DFT results

ZnSiCl6 (space group R-3) was studied in evGW0@r²SCAN, where its theoretical smallest direct gap equals 4.924 eV.
Within HSE06, Cs3AlF6 (space group Fm-3m) is found to have a theoretical smallest direct gap of 8.449 eV.
La2Sn2O7 (space group Fd-3m) (-3% uniaxial strain along [110]) was studied in HSE06, where its theoretical smallest direct gap equals 4.544 eV, its energy relative to the unstrained cell equals 9.696 meV/atom and its uniaxial stress, positive in tension equals -7.324 GPa. In the lab, unstrained La2Sn2O7 (pyrochlore, Fd-3m) shows a band gap of 4.3 eV.
Within AM05, B1 BaO (applied [001]–[110] shear of +4.5%) is found to have a theoretical smallest direct gap of 1.968 eV. Experiment gives unstrained BaO (NaCl type, Fm-3m) a smallest direct gap of 3.98 eV (single crystal, 2 K, direct gap at X point).
AgZnNbO4 (space group I-4) ((001)-plane biaxial strain: -0.75%) was studied in PBEsol, where its theoretical smallest direct gap equals 2.460 eV.
delafossite AgInO2 ((11-20)-plane biaxial strain: -1%) was studied in r2SCAN, where its theoretical smallest direct gap equals 1.558 eV. In experiments on unstrained AgInO2 (3-layer polytype, R-3m), the smallest direct gap is 3.0 eV (powder, diffuse reflectance).
CsLiHgTe2 (space group I-4m2) was studied in LC-ωPBE, where its theoretical smallest direct gap equals 5.956 eV.
Within SCAN, KCdCO3H (space group P-6m2) is found to have a theoretical smallest direct gap of 1.889 eV.
Sc3CuSnSe7 (space group P6_3) was studied in r2SCAN, where its theoretical smallest direct gap equals 1.123 eV.
CaPb2Te3 (space group Immm) ([010] axis strained uniaxially by -1%) was studied in PBE0, where its theoretical smallest direct gap equals 2.445 eV.
Within r²SCANh, Cs2PdO2 (space group Immm) is found to have a theoretical smallest direct gap of 2.241 eV.
Within HSE06+D3(BJ), CH8N4O4Te (space group P-1) ((100)-plane biaxial strain: -1%) is found to have a theoretical smallest direct gap of 4.582 eV and a hole mass (harmonic mean over directions) of 2.487 m_e.
Within HSE12, NaBa2Sr2B3N6 (space group Fmmm) is found to have a theoretical smallest direct gap of 4.160 eV and a hole mass (harmonic mean over directions) of 0.743 m_e.
Within r2SCAN, Sc2VAsO8 (space group I-4) ([001] axis strained uniaxially by +2%) is found to have a theoretical smallest direct gap of 2.996 eV.
CuAsSe (space group Pbcn) was studied in r²SCAN+rVV10 (remark: doubtful: the gap is so narrow that the bands may be crossed or inverted), where its theoretical smallest direct gap equals 0.107 eV.
Within PBEsol, IrAuS4 (space group P2/m) (+2.25% biaxial strain in the (001) plane, other dimensions held) is found to have a theoretical smallest direct gap of 0.921 eV.
Within CAM-B3LYP, monoclinic Ba2BiTaO6 ((010)-plane biaxial strain: -3%) is found to have a theoretical smallest direct gap of 6.441 eV. When Ba2BiTaO6 (R-3) is measured, the band gap is 3.2 eV (film, 40 nm, optical absorption).
Cd5Zn2Se2Te5 (space group R3m) (uniaxial ε_[0001] = +2.4%, ε⊥ = 0) was studied in HSE06, where its theoretical smallest direct gap equals 0.939 eV.
Within rev-vdW-DF2, ordered Mo0.75W0.25Te0.5S0.5Se (space group Pm) is found to have a theoretical smallest direct gap of 0.603 eV.
Within v2-sregTM, Ca2ZnO3 (space group P-3m1) (using the Ca2CdO3 cell parameters) is found to have a theoretical smallest direct gap of 2.819 eV.
Within PBEsol, Ta3N5 (space group Cmcm) (applied [001]–[010] shear of +4.5%) is found to have a theoretical smallest direct gap of 1.401 eV.
ordered Ga0.2Al0.8P (space group I-4m2) was studied in HSE06, where its theoretical smallest direct gap equals 2.412 eV, its shear modulus (Hill average) equals 52.52 GPa, its elastic constant C33 equals 137.2 GPa, its elastic constant C44 equals 67.14 GPa, its Poisson's ratio (Hill average) equals 0.237 and its Vickers hardness (empirical estimate) equals 7.930 GPa.
Within DD-r²SCANH, Cs2NiTe2 (space group C2/m) is found to have a theoretical smallest direct gap of 2.237 eV.
Within HSE06+D3, C22H16N2 (space group P2_1/c) (at 2 GPa) is found to have a theoretical smallest direct gap of 2.778 eV.